Computed values

Bi2Se2Te (R3m), sheet, 2 layers by r2SCAN+D4 (remark: doubtful) → E_vac − E_CBM 4.44 eV
Ti₂Cr₂CN₃ (R3̄m), (112̄0) facet, d_slab = 5.9 Å by HSE06 → magnetic moment 0.63 μ_B/atom
Sc₂SbS (R3m) by PET-OMAD-S (machine-learned potential) → E_form -1.46 eV per atom
Fe₂Co₃Ni₂, (100)-oriented film, around 8 Å in thickness, indices relative to the ordered structure's axes, outermost Fe exchanged for Cu by r2SCAN → magnetic moment 1.42 μ_B/atom
VCo8 (I4/mmm), (110) surface, 15.7 Å film by r2SCAN (remark: doubtful) → E_vac − EF 4.29 eV
ScAgPtO₄ (Imma), neutral Ag vacancy (V_Ag), vs. pure elements, 28 atoms/cell by r2SCAN+D3(BJ) → formation enthalpy 1.31 eV
WMo3S4Te4 (P-6m2), neutral Mo vacancy (next to 6 Te), 48-atom cell by LDA → computed energy separation between the highest filled and lowest empty states 0.000 eV
hexagonal WO₃ (P6/mmm), Hf substituting for W (Hf_W), 16.7% Hf doping by r2SCAN (remark: doubtful) → relative change in volume per atom 4.088 %
SrGaAlS₄ (P4/nbm), (101) facet, d_slab = 9.2 Å by TM → E_vac − E_CBM 3.33 eV
InGa₃N₄ (R3m), Cd substituting for In (Cd_In), 1 out of 4 by HSE06 → computed maximum bandgap in the neighbourhood of the Fermi energy 1.422 eV, computed energy separation between the highest filled and lowest empty states 0.000 eV; vs experiment: In0.25Ga0.75N (alloy, wurtzite, P63mc): band gap 2.71 eV (film, spectroscopic ellipsometry)
RhPd5 (Cmmm), (010) surface, 17.4 Å film by WC → electronic DOS in a window of about ±0.2 eV centered on the Fermi energy 2.090 states/eV per atom
In₃AlSb₂As₂ (Amm2) by PBEsol → E_form -0.13 eV per atom
CrB-type YGe, (110) facet, d_slab = 15.8 Å by PBEsol → E_vac − EF 2.43 eV
W₄Mo₃ (C2/m), (001) facet, d_slab = 10.4 Å by MACE-MPA-0 (machine-learned potential) → surface formation energy 3.79 J/m^2
Li₂PtF₆ (P4₂/mnm), neutral F vacancy (V_F) (site 1 of 2), 36-atom supercell by HSE06 → computed maximum bandgap in the neighbourhood of the Fermi energy 3.285 eV, computed energy separation between the highest filled and lowest empty states 3.285 eV, total magnetization of the cell 1 Bohr magnetons, highest spin magnetic moment among all atomic sites 0.672 Bohr magnetons
Sn₅Ge₁₁ (P1), neutral Ge vacancy (V_Ge) (site 11 of 11), Ge-rich case, periodic cell with 48 atoms by BEEF-vdW (remark: doubtful: it includes the strain energy of another functional's geometry) → formation enthalpy -0.21 eV
FrRb2Br3 (P-3m1) by SG4 → harmonic mean of the directional hole effective masses 1.723 mₑ
Ti₃AlP (Cmcm) by BEEF-vdW → computed bandgap 0.00 eV
Ni₃GeSi (P6̄m2), (112̄0) facet, d_slab = 7.6 Å by r2SCAN+rVV10 → electronic DOS in a window of about ±0.2 eV centered on the Fermi energy 0.499 states/eV per atom
NbRhPt₃ (Cmcm), (001) facet, d_slab = 7.7 Å by r2SCAN-L (remark: doubtful: it includes the strain energy of another functional's geometry) → surface formation energy 2.21 J/m^2
Ti5In6 (Immm) by PET-OMat-S (machine-learned potential) → atomic volume 20.3 A^3/atom
Cu₂I₃ (Cc), Hg substituting for Cu (Hg_Cu) (site 2 of 2), 1 out of 12 by PBEsol → substitution energy -0.30 eV
Ta₃Ir (Pm3̄n) by r2SCAN → electronic DOS in a window of about ±0.4 eV centered on the Fermi energy 0.498 states/eV per atom
Zr₂MoN₃ (C2/m), (100) facet, d_slab = 17.1 Å by HSE06 → E_vac − EF 3.68 eV